Simulation summary

GGA-PBEsol gives Fr2NaAlF6 (Fm-3m) a polycrystalline Poisson's ratio ν (Hill average) of 0.350.

HSE06 hybrid DFT predicts that Sc4NO3 (No. 221) has a lowest zone-center optical phonon frequency (negative if imaginary) of 225.7 cm⁻¹.

GGA-PBEsol predicts that SnMg3Te4 (No. 123) has a polycrystalline shear modulus in the Voigt-Reuss-Hill approximation of 29.64 GPa, a modulus of elasticity (Hill average) of 74.02 GPa, an elastic constant C11 of 85.21 GPa, an elastic constant C12 of 40.60 GPa, an elastic constant C13 of 20.35 GPa and an elastic constant C33 of 108.6 GPa.

GGA-PBEsol gives La3PAs2 (No. 71) a V/N of 27.9 Å3/atom.

optB88-vdW predicts that Ca2IrCuN2 (Pmmm) has a mean density of states in a window of roughly ±0.2 eV centred on EF of 0.320 states/eV per atom.

PET-MAD-S 1.6 (machine-learned potential) predicts that ZnCs2I3Cl (No. 71) has a V/N of 40.7 Å3/atom.

GGA-PBEsol predicts that TaRhNi2 (I-4m2) has a B0 of 257 GPa.

rSCAN gives Al3ZnY4 (No. 123) a mean density of states in a window of roughly ±0.2 eV centred on EF of 0.442 states/eV per atom.

r2SCAN+D3(BJ) predicts that CdAgNaSiS2Se2 (No. 1) has a theoretical minimum direct band gap of 1.975 eV.

PET-OMAD-S (machine-learned potential) gives Al2Ag2SeS3 (No. 5) a ΔHf of -0.71 eV atom⁻¹.

r2SCAN meta-GGA gives Sn3Si2Ge (Imm2) (-1% biaxial strain in the (001) plane) (remark: without LO-TO splitting) a top zone-centre optical mode of 390 cm⁻¹.

r2SCAN meta-GGA gives AlGaAsSb (No. 156) an average electron effective mass of 0.15 m_e.

GGA-PBEsol predicts that Nb2Se5 (No. 15) has an average distance between Nb and its 6 nearest neighbours of 2.560 Å.

GGA-PBEsol predicts that CdZn3S2Se2 (Pm) has a B0 of 67 GPa.

rev-vdW-DF2 predicts that galena (PbS) (No. 225) (strained +3% in shear between [110] and [001]) (remark: without LO-TO splitting) has a top zone-centre optical mode of 64 cm⁻¹. As measured, unstrained PbS (Fm-3m) has a highest zone-centre phonon of 65.04 cm⁻¹ (300 K, zone-centre TO phonon).

GGA-PBEsol gives Pt3La (No. 221) (remark: doubtful) an average band velocity magnitude at EF of 4.274 10⁵ m/s.